Computed values

With PET-OMat-S (machine-learned potential), we obtain for Mg₄HfSnO₈ (space group No. 216) an atomic volume of 11.7 Å³/atom.
Calculations on Sr3Al2As3P (space group C2) with DFT-PBEsol (remark: doubtful) yield a ⟨ε_∞⟩ of 9.330 and a direction-averaged n(0) of 3.054.
Calculations on Hf2Ir (space group I4/mmm) with DFT-PBEsol yield a B_0 of 175 GPa.
Calculations on BaPtNiAs₂ (space group No. 119) with DFT-r2SCAN yield a formation energy from the elements of -0.75 eV/atom.
With TASK, we obtain for Mg₂MnHgTe₄ (space group No. 156) (on the lattice of Mg2CdHgTe4) a net magnetic moment μ of 0.62 Bohr magnetons per atom.
Calculations on CsK₂BiF₆ (space group No. 146) (at 1.5 GPa) with evGW@r2SCAN yield a computed E_g (direct) of 8.713 eV.
Calculations on MgZn₃Se₂STe (space group No. 8) with DFT-PBEsol yield a lowest ω_opt(Γ) (< 0 if imaginary) of 63.03 cm⁻¹.
Calculations on PdIrGe2 (space group Pmc21) with DFT-HSE06 yield a formation energy from the elements of -0.55 eV/atom.
With DFT-PBEsol, we obtain for NaCd₂InSe₂S₂ (space group No. 42) a hole effective mass m_h* harmonically averaged over directions of 0.366 m0, a G_VRH of 11.94 GPa, a Young's modulus (Voigt–Reuss–Hill average) of 32.80 GPa, a highest phonon frequency at q = 0 for the cell used in the calculation of 300.6 cm⁻¹, a NaCd₂InS₄–NaCd₂InSe₄ mixing energy (I4̄2m endmembers as reference) of 2.545 meV/atom and a Poisson's ratio (Hill) of 0.373.
Calculations on PtTe2 (space group P-3m1) (-0.8% biaxial strain in the (0001) plane) with SevenNet-0 (machine-learned potential) (remark: without LO-TO splitting) yield a highest Γ-point phonon frequency of 121 cm⁻¹.
With PET-OMAD-S (machine-learned potential), we obtain for RbCl₂ (space group No. 139) an atomic volume of 33.5 Å³/atom.
Calculations on CsK₂Nb₃O₉ (space group No. 156) with DFT-r2SCAN (remark: doubtful: the cell and its end members may not have kept one structure) yield a KNbO₃–CsNbO₃ mixing energy (R3m endmembers as reference) of 20.92 meV/atom.
Calculations on Zr₂CdN (space group No. 63) with optB88-vdW (remark: doubtful: it includes the strain energy of another functional's geometry) yield a formation energy from the elements of -1.10 eV/atom.
Calculations on antiperovskite Sr₃PbO with DFT-HSE06 yield a formation energy from the elements of -1.53 eV/atom.
With DFT-HSE06, we obtain for magnesium metagermanate ilmenite (-1.5% biaxial strain in the (10-10) plane) an atomic volume of 9.5 Å³/atom. As measured, unstrained MgGeO3 (R-3) has a volume of 9.67 Å³/atom (diffraction).
With DFT-HSE06, we obtain for BeAg2PbO4 (space group I-4) (remark: doubtful: it includes the strain energy of another functional's geometry) a formation energy from the elements of -0.88 eV/atom.
Calculations on InAlB₂P₄ (space group No. 25) with PET-OMat-S (machine-learned potential) yield a B_0 of 100 GPa.
With DFT-PBEsol, we obtain for Li4CuNBr2 (space group Immm) (remark: doubtful) a hole effective mass m_h* harmonically averaged over directions of 1.099 m0.
Calculations on ScIn₂SbTe₆ (space group No. 6) with r2SCAN+rVV10 yield an electron band mass of 0.48 m0.
Calculations on Ti₂PtAuIn₂ (space group No. 187) with DFT (LDA) yield a formation energy from the elements of -0.47 eV/atom.
With DFT-r2SCAN, we obtain for BaSrGa2Si2 (space group P4mm) a computed bandgap energy of 0.00 eV.
Calculations on TiZrSSe₃ (space group No. 156) (on the lattice of TiMoSSe3) with r2SCAN+D3(BJ) (remark: without LO-TO splitting) yield a highest Γ-point phonon frequency of 391 cm⁻¹.
With r2SCAN+rVV10, we obtain for NiC2N2SeS (space group Cm) a net magnetic moment μ of 0.29 Bohr magnetons per atom.
With DFT-HSE06, we obtain for K2NiF4-type dicalcium silicate (+1% biaxial strain in the (100) plane) a computed E_g (direct) of 6.916 eV, an elastic strain energy of 2.140 meV/atom and a mean in-plane normal stress in the tension-positive convention of 3.192 GPa.
With DFT-r2SCAN, we obtain for Be₂Zn₃SSe₄ (space group No. 160) a computed bandgap energy of 2.52 eV.
With DFT (LDA), we obtain for YHBrI (space group No. 160) a formation energy from the elements of -1.86 eV/atom.
Calculations on L12 trinickel aluminide (+1.6% biaxial strain in the (001) plane) with DFT-HSE06 yield a net magnetic moment μ of 0.31 Bohr magnetons per atom. As measured, unstrained Ni3Al (Pm-3m) has a saturation moment per atom of 0.0563 μB (magnetization measurement).
Calculations on Sc₂ZnO₄ (space group No. 160) (at 12 GPa) with DFT-r2SCAN yield an atomic volume of 11.5 Å³/atom.
Calculations on LuGeTe (space group No. 129) (on the lattice of ScGeTe) with DFT-HSE06 yield a computed bandgap energy of 0.00 eV.
With vdW-DF-cx, we obtain for Sn₂TiS₅Se (space group No. 8) (remark: doubtful: it includes the strain energy of another functional's geometry) a formation energy from the elements of -0.81 eV/atom.
Calculations on Ta₂GaC (space group No. 160) with DFT-PBEsol yield an electron-phonon resistivity at 300 K of 16.0 μΩ-cm.
With HSEsol+SOC, we obtain for In2Ga2SbAs3 (space group Cm) a computed bandgap energy of 0.31 eV.